## Lu2InS (R-3m)
r2SCAN meta-GGA results
resistivity times mean free path, ρλ (in the basal plane): 16.41 10⁻¹⁶ Ω m²
resistivity times mean free path, ρλ (along c): 21.53 10⁻¹⁶ Ω m²

## YMn2GeSi (I4mm)
HSE12s results
remark: doubtful
lowest optical phonon at the zone centre (negative if imaginary): 138.2 cm⁻¹

## Mo1 Se4 W1 (P6̄m2)
HSE06 hybrid DFT results
calculated band gap: 1.5 eV
observed: Mo0.5W0.5Se2 (monolayer, P63/mmc): optical gap 1.65 eV (monolayer, 12 K, photoluminescence)

## T′-phase lanthanum cuprate
r2SCAN meta-GGA results
resistivity from phonons at 300 K (in the basal plane): 19.83 μΩ cm
resistivity from phonons at 300 K (along c): 55830 μΩ cm
electron-phonon coupling constant λ: 0.183
electrons' mean free path at 300 K: 13.65 nm

## α-antimony(III) telluride, -1.6% strain applied along the [11̄00] axis
rVV10 results
volume: 34 Å³/atom
observed: unstrained Sb2Te3 (R-3m): volume 31.24 Å³/atom (diffraction)

## ScHfMo4 (F-43m), at 10 GPa
r2SCAN meta-GGA results
lowest optical phonon at the zone centre (negative if imaginary): 150.0 cm⁻¹

## Mg1 Pb2 S2 Se1 (P3̄m1)
PET-OMAD-S (machine-learned potential) results
remark: without LO-TO splitting
highest zone-center phonon frequency: 242 cm-1

## Br1 Te1 Y1 (Pmmn)
DFT-LDA results
formation energy: -1.8 eV/atom

## La1 Ni2 Sc1 Sn2 (P3̄m1), shear strain of +2.25% between the [112̄0] and [0001] directions
PBEsol+DMFT results
calculated band gap: 0.0 eV

## hexagonal cadmium telluride
MS1 results
volume: 35 Å³/atom
observed: CdTe (F-43m): volume 34.01 Å³/atom (diffraction)

## Co2 Ni3 Rh1 Zn6 (Immm)
HSEsol results
density of states within about 0.4 eV of the Fermi level: 0.332 states/eV per atom

## Ag2 K2 S4 Ti1 (C222)
r2SCAN meta-GGA results
volume: 25 Å³/atom

## Al3 In1 P4 (Pmm2)
r2SCAN meta-GGA results
remark: without LO-TO splitting
highest zone-center phonon frequency: 443 cm-1

## Se6 Ta1 Zr2 (P3̄m1)
HSE06+D3(BJ) results
volume: 22 Å³/atom

## HfZrPtS6 (P3m1)
rVV10 results
lowest optical phonon at the zone centre (negative if imaginary): 23.22 cm⁻¹

## Na4PdPtSe4 (Cm)
r2SCAN+D3(BJ) results
hole mass (harmonic mean over directions): 1.145 m_e